Computed values

Ti2NbN3 (P-3m1); r2SCAN; computed band gap 0.00 eV
Br1 Ge1 N1, 2D slab; PET-OMat-S (machine-learned potential) (remark: without LO-TO splitting); highest Γ-point phonon frequency 795 1/cm
Bi1 Ni3 Sn3 (Cm); SevenNet-0 (machine-learned potential); minimum optical phonon frequency ω_min at the Γ point (imaginary modes negative) 60.90 1/cm
N3 Ta1 W2 (P6̄2c); MACE-MPA-0 (machine-learned potential); minimum optical phonon frequency ω_min at the Γ point (imaginary modes negative) 102.2 1/cm
Al4TiC4 (P-3m1); PBE; density 3.335 g cm⁻³; ⟨d_NN⟩ 2.017 Å; a 3.295 Å; lattice parameter c 21.59 Å; mean distance between the titanium site and the 6 closest atoms 2.269 Å
Ba3SnTa2O9 (P63/mmc); PBEsol (remark: doubtful); CBM effective mass 1.11 m0
Mg1 N8 Si2 Sn2 Zn3 (C2), uniaxial strain ε = +1.2% along [100]; PBE; reciprocal of the direction-averaged inverse hole effective mass 1.169 m0; elastic strain energy 1.047 meV/atom; stress along the uniaxial loading direction (positive for tension) 2.361 GPa
N2 W1 Zr1 (P6̄), biaxial ε_∥ = -0.5%, (101̄0) plane; PBE; lattice parameter c 5.850 Å; density 10.66 g cm⁻³; ⟨d_NN⟩ 2.103 Å; smallest first-neighbour distance of nitrogen 2.009 Å; longest N–neighbour distance in the first coordination sphere 2.260 Å; strain perpendicular to the (101̄0) plane 0.375 %
WMoS4 (P-6m2), +1.8% shear strain between [1-100] and [0001]; PBE+D3(BJ) (remark: doubtful); CBM effective mass 0.56 m0
Al4 C1 Hf8 N3 (P3̄m1); PBEsol; volume 15.6 Å³ per atom
As2 Fe1 Mn1 O6 (Cm); PBE; volume 13.4 Å³ per atom
InGaAl2N4 (P3m1); PBE; computed direct band gap 1.036 eV
InAlS3 (Cm); revPBE+D3(BJ); computed band gap 1.49 eV
Al1 Ga2 P3 (Imm2); GFN1-xTB (tight binding) (remark: without LO-TO splitting); highest Γ-point phonon frequency 380 1/cm
Re1 S8 Ti2 W1 (P6̄m2), biaxial ε_∥ = +1.6%, (0001) plane; PBE; computed band gap 0.00 eV
Ca1 La2 O6 Sn1 (R3̄); SevenNet-l3i5 (machine-learned potential); volume 15.0 Å³ per atom
Bi4 Ca2 Fe1 Mo1 (P4̄m2), under 4.5 GPa; MACE-MPA-0 (machine-learned potential); volume 24.6 Å³ per atom
Ta1 W1 (Cmmm), in the HfW lattice; LDA; computed band gap 0.00 eV
Ag2 Al1 Cu1 (I4̄m2); MACE-MPA-0 (machine-learned potential); volume 15.6 Å³ per atom
Bi1 Cl1 Te1, 2D slab, uniaxial strain ε_xx = +1.6%, x ∥ shortest lattice vector; PBEsol; elastic strain energy 0.863 meV/atom; uniaxial stress as force per unit width (positive for tension) 0.448 N/m
O4 Ru1 (C2/c), uniaxial [001] strain of +1.6%, laterally clamped; r²SCAN+D3(BJ) (remark: doubtful); reciprocal of the direction-averaged inverse hole effective mass 4.556 m0
Al3 N2 Sb1 (P3m1); r2SCAN (remark: doubtful: it includes the strain energy of another functional's geometry); formation energy from the elements -0.89 eV per atom
diopside (CaMgSi2O6) (C2/c), +2% biaxial strain in the (001) plane; PBEsol; volume 11.4 Å³ per atom [measured: unstrained CaMgSi2O6 (C2/c): volume = 10.96 Å³/atom (297 K, diffraction)]
Al1 N4 Sc3 (I4/mmm), biaxial ε_∥ = +0.5%, (001) plane; PBEsol (remark: without LO-TO splitting); highest Γ-point phonon frequency 605 1/cm